## FeMnPt14 in Amm2
r²SCAN results
mean Bader charge (Mn): 1.06 e
mean Bader charge (Fe): 0.95 e
mean Bader charge (Pt): -0.14 e

## IrO6Sr3 in P21/c
r²SCAN results
gap slope with pressure: -6.2 meV/GPa
calculated gap slope with log volume: 0.71 eV
calculated least direct gap slope with log volume: 0.65 eV
log moment slope with log volume: 0.09
hydrostatic bulk modulus: 115 GPa

## AlB3O7Sr in Cmme
r²SCAN results
electron effective mass: 0.78 electron masses

## CdPtSr in Pnma
r²SCAN results
states at Fermi level with spin-orbit coupling: 0.35 per eV per atom

## Au3Pd in I4/mmm
r²SCAN results
unscreened plasma energy of free electrons: 7.14 eV
least unscreened plasma energy over polarisations: 7.06 eV
plasmonic quality −ε1/ε2 at 633 nm: 0.43
sunlight absorbed by an opaque piece: 33 %
daylight through a 10 nm film: 31 %
width of hyperbolic range: 0.00 eV

## CuFrNpSe3 in Cmcm
r²SCAN+rVV10 results
sizes of spin moments (with spin-orbit coupling, Np): 2.91 μB

## tetragonal Mg2O4Ti
r²SCAN results
shear modulus: 78.8 GPa
Young's modulus: 203 GPa
Poisson ratio: 0.29
density: 3.55 g/cm³
hydrostatic bulk modulus: 160 GPa
universal anisotropy index: 0.74
experimental value: density 3.52 g/cm³ (tetragonal); Mg2O4Ti (cubic inverse spinel, Fd-3m): bulk modulus 152 GPa (ultrasonic measurements)

## La5ZnPb3 in P63/mcm
r²SCAN results
magnetic moment: 0.3 μB per atom

## Ho2CdGe2 in P4/mbm
r²SCAN results
mean Bader basin volume (Ho): 17.4 Å³
mean Bader basin volume (Cd): 24.9 Å³
mean Bader basin volume (Ge): 24.7 Å³

## T′-Pr2CuO4 in I4/mmm
r²SCAN results
bulk modulus: 146 GPa
experimental value: bulk modulus 165 GPa (powder, 30 K, X-ray diffraction under pressure)

## Cl9SSb in R-3m
r²SCAN+rVV10 shifted to the HSE06 gap results
onset of direct absorption at 1 per μm: 3.20 eV
calculated onset above band gap: 0.16 eV
onset of direct absorption at 10 per μm: 3.96 eV
direct absorption at 589 nm: 0.00 per μm
efficiency of an ideal solar cell 0.5 μm thick by direct absorption: 2.2 %

## S3Zr2 in C2/m
r²SCAN results
permittivity at 633 nm (ε1): -2.2
permittivity at 633 nm (ε2): 4.7

## BiGaY2 in Cmcm
r²SCAN+rVV10 results
plasma frequency: 2.28 eV
rms Fermi velocity: 4.15 ×10⁵ m/s
resistivity times mean free path: 41.2 ×10⁻¹⁶ Ω m²
lowest plasma frequency: 1.37 eV
highest plasma frequency: 2.65 eV
resistivity times mean free path along best axis: 31.2 ×10⁻¹⁶ Ω m²

## AuIn4Pt in P4/mmm
r²SCAN results
formation energy: -0.5 eV per atom

## Sc3Pd2Ga4 in C2/m
r²SCAN results
plasma frequency: 3.13 eV
rms Fermi velocity: 4.52 ×10⁵ m/s
resistivity times mean free path: 24.1 ×10⁻¹⁶ Ω m²
lowest plasma frequency: 2.63 eV
highest plasma frequency: 3.48 eV
resistivity times mean free path along best axis: 19.6 ×10⁻¹⁶ Ω m²

## ZnO in R3m
r²SCAN results
elastic constant (C11): 213 GPa
elastic constant (C12): 128 GPa
elastic constant (C13): 109 GPa
elastic constant (C33): 231 GPa
elastic constant (C44): 36.6 GPa
elastic constant (C14): -11.4 GPa